Computed values

Compound; Symmetry; System; Theory; Remark; Theoretical band gap [eV]; measured
ScInPbCl6; P312; on the lattice of ScInPbBr6; rSCAN; -; 3.93; -
Ta2WCN2; Pm; on the lattice of Ta2NbCN2; HSE03+SOC; -; 0.00; -
KCoO2; P4/nmm; +2% biaxial strain in the (001) plane; hybrid DFT (HSE06); not the ground state; 2.89; -
Ti3NbMoSi3; P4mm, tetragonal; at the lattice parameters of Ti3NbMoAl3; hybrid DFT (HSE06); -; 0.00; -
silicon phosphide (SiP); R-3m, rhombohedral; -; evGW@r2SCAN; -; 1.21; SiP (Cmc21): band gap = 1.71 eV
Hf2MnRh; P4/mmm, tetragonal; -; hybrid DFT (HSE06); -; 0.00; -
KCaAs; P4/nmm, tetragonal; at the lattice parameters of KCaP; DFT (LDA); -; 1.58; -
tetragonal barium tungstate; -; -; DD-r2SCANH; -; 7.91; -